DFT results

La₂GaSi [P2₁/m] / r²SCAN / average volume per atom: 27.0 Å^3/atom
BaZnSbTe₄ [Cmce] / r²SCAN / average volume per atom: 38.1 Å^3/atom
SiSe [Cmcm] / r2SCAN+rVV10 / average volume per atom: 24.6 Å^3/atom
Cu₃VS₃ [P2] / r2SCAN+rVV10 / average volume per atom: 16.9 Å^3/atom
Zn₄MoN₄ [P2₁] / r²SCAN / average volume per atom: 12.7 Å^3/atom
InAlNbSe5 [P-1] / r2SCAN+rVV10 / average volume per atom: 24.4 Å^3/atom
ZnMn₂O₄ [I4₁/amd] / r2SCAN+U / average volume per atom: 10.8 Å^3/atom; vs lab value: volume 10.80 Å³/atom (diffraction)
CaMn₃Tc₄O₁₂ [Im3̄] / r2SCAN+U / average volume per atom: 11.1 Å^3/atom
AgInS2 [P3m1] / r²SCAN / average volume per atom: 21.7 Å^3/atom; vs lab value: AgInS2 (R-3m): volume 19.76 Å³/atom (diffraction)
Sr₂LaTi₃H₃O₆ [P6₃/mmc] / r²SCAN / average volume per atom: 12.3 Å^3/atom
SbO₂F [P2₁/c] / r²SCAN / average volume per atom: 12.5 Å^3/atom
GeReSi17N30H11 [P1] / r²SCAN / average volume per atom: 10.3 Å^3/atom
BaSnSb₂S₆ [Pmn2₁] / r²SCAN / average volume per atom: 25.1 Å^3/atom
ZnScO [P4/mmm] / r²SCAN / average volume per atom: 16.1 Å^3/atom
CaNi₂O₃(O₂) [Pmmn] / HSE06 / average volume per atom: 12.8 Å^3/atom
MoPNSe₃ [Pmc2₁] / r2SCAN+rVV10 / average volume per atom: 22.4 Å^3/atom